CaW₂O₇ (P312) by HSE06 -> formation energy -2.39 eV per atom
RuPb₂H₆ (Fm3̄m) by r2SCAN -> cell volume per atom 11.7 Å³/atom
Mn₄Co₄C (I4/mmm) by r2SCAN -> magnetic moment per atom 1.98 Bohr magnetons per atom
KBiHf₂O₆ (R3) by r2SCAN+rVV10 -> cell volume per atom 13.9 Å³/atom
Zr4P3 (R-3m) by r2SCAN+rVV10 -> formation energy -1.30 eV per atom
MnSO4 (Imma) by r2SCAN -> formation energy -1.70 eV per atom [measured: MnSO4 (Cmcm): formation enthalpy = -254.6 kcal/mol (298 K, evaluated from literature data)]
FeMo₂O₄ (I4₁/amd) by r2SCAN+U -> D_calc 6.08 g/cm^3, ΔE vs. competing phases -11 meV per atom
BaCd₂P₂ (P3̄m1) by r2SCAN+rVV10 -> cell volume per atom 25.4 Å³/atom
LiSrAuC₄ (P1) by r2SCAN -> D_calc 4.63 g/cm^3, cohesive energy (E_coh) 5.21 eV per atom
V₉As (P4/m) by PBEsol -> magnetic moment per atom 0.00 Bohr magnetons per atom
LiFeO₂ (P6₂22) by r2SCAN+U -> D_calc 2.87 g/cm^3 [measured: LiFeO2 (cubic, Fm-3m): density = 4.368 g/cm³ (single crystal)]
LaAsTe (Pnma) by HSE06 -> computed minimum direct band gap 0.47 eV
Nb2MnCo2Ga (R-3m) by r2SCAN -> magnetic moment per atom 0.60 Bohr magnetons per atom
Ca₂AuSb (I4₁/amd) by r2SCAN+rVV10 -> formation energy -0.88 eV per atom
AgBe₂InTe₄ (I4̄) by r2SCAN+rVV10 -> formation energy -0.37 eV per atom
NiP₂ (P1̄) by r2SCAN -> cell volume per atom 14.4 Å³/atom [measured: NiP2 (C2/c): volume = 14.59 Å³/atom (diffraction)]
CsAgF₆ (R3̄) by r2SCAN -> D_calc 4.21 g/cm^3, ΔE vs. competing phases -40 meV per atom, cohesive energy (E_coh) 2.63 eV per atom
Rb2WNCl5 (I4/mmm) by r2SCAN+rVV10 -> magnetic moment per atom 0.00 Bohr magnetons per atom
NaSbTe2 (Fdd2) by HSE06 -> computed band gap 1.18 eV [measured: NaSbTe2 (alloy, Fm-3m): band gap = 0.47 eV]
Cs₂LiAuCl₆ (I4/mmm) by r2SCAN+rVV10 -> magnetic moment per atom 0.00 Bohr magnetons per atom
YOBr (Pmmn) by r2SCAN -> D_calc 4.14 g/cm^3, ΔE vs. competing phases 63 meV per atom
SrHf2TaN5 (Cm) by PBEsol -> magnetic moment per atom 0.00 Bohr magnetons per atom
Y(OH)₃·H₂O (Pmn2₁) by r2SCAN+rVV10 -> D_calc 3.39 g/cm^3, ΔE vs. competing phases 15 meV per atom, cohesive energy (E_coh) 4.55 eV per atom
Tl2TeBr6 (P4/mnc) by r2SCAN -> cell volume per atom 33.9 Å³/atom [measured: volume = 33.10 Å³/atom (diffraction)]